DFT results

| formula | symmetry | functional | result | observed |
|---|---|---|---|---|
| MoCr5Ge2 | P-4m2 | DFT-r2SCAN | average Bader charge of Mo -0.02 e; average Bader charge of Cr 0.35 e; average Bader charge of Ge -0.87 e | - |
| CsRbNaBi | P-3m1 | r2SCAN+rVV10 | valence-band hole effective mass within the ab plane 2.3 mₑ; hole eff. mass (c direction) 2.6 mₑ | - |
| BaCuRuO5 | C2/c | r2SCAN+U | average Bader charge of Ba 1.64 e; average Bader charge of Cu 1.15 e; average Bader charge of Ru 2.26 e; average Bader charge of O -1.01 e | - |
| La2Mg4RuAg | Amm2 | DFT-r2SCAN | V_zz(Ru) 13.3 ×10²¹ V/m²; EFG asymmetry (Ru) 0.55; absolute value of the nuclear quadrupole coupling constant of ruthenium 148 MHz; highest Ru NQR frequency 42.2 MHz; V_zz(Ag) 10.6 ×10²¹ V/m²; EFG asymmetry (Ag) 0.02 | - |
| Zr3FeGe2 | Pnma | DFT-r2SCAN | per-atom electron population of the occupied Ge(4p) states 3.2; E_F-referenced center of mass of the occupied Ge 4p partial DOS -2.96 eV | - |
| Zr5Sn3S | P6_3/mcm | DFT-r2SCAN | average Bader charge of Zr 1.24 e; average Bader charge of Sn -1.58 e; average Bader charge of S -1.47 e | - |
| Mg4Rh5Ga | P4/mmm | DFT-r2SCAN | interband contribution to ε_2 at 0.5 eV 36; interband contribution to ε_2 at 0.75 eV 24; interband contribution to ε_2 at 1 eV 19; interband contribution to ε_2 at 1.25 eV 13; interband contribution to ε_2 at 1.5 eV 12; interband contribution to ε_2 at 2 eV 12 | - |
| ordered Ba0.5Ca0.5LaSe2 | P2/m | r2SCAN+rVV10 | absolute value of the nuclear quadrupole coupling constant of calcium 0.255 MHz; highest Ca NQR frequency 0.052 MHz | - |
| Li4MnTaO6 | C2 | r2SCAN+U | per-atom electron population of the occupied Mn(3d) states 4.9; occupied Mn 3d band centre relative to the VBM -4.13 eV; per-atom electron population of the occupied Ta(5d) states 2.4; occupied Ta 5d band centre relative to the VBM -5.30 eV; per-atom electron population of the occupied O(2p) states 5.1; occupied O 2p band centre relative to the VBM -3.75 eV | - |
| tellurium (Te) | R-3 | r2SCAN+rVV10 | valence-band hole effective mass within the ab plane 0.20 mₑ; hole eff. mass (c direction) 0.47 mₑ | Te (P3121): hole mass 0.22 m_e (along c); Te (P3221): hole mass 0.115 m_e (single crystal, in the basal plane, interband magneto-absorption at liquid helium temperature) |
| K2CaZr3O8 | R3m | DFT-r2SCAN | E_form -3.19 eV atom⁻¹ | - |
| RbCdClF2 | P4mm | DFT-r2SCAN | DOS effective mass m_d* of the conduction band 0.45 mₑ; CB effective density of states at room temperature 7.6e+18 per cm³; energy offset of the second conduction band from the first 3.97 eV; m_h* 5.4 mₑ; valence-band density-of-states effective mass 15 mₑ; N_v at room temperature 1.4e+21 per cm³ | - |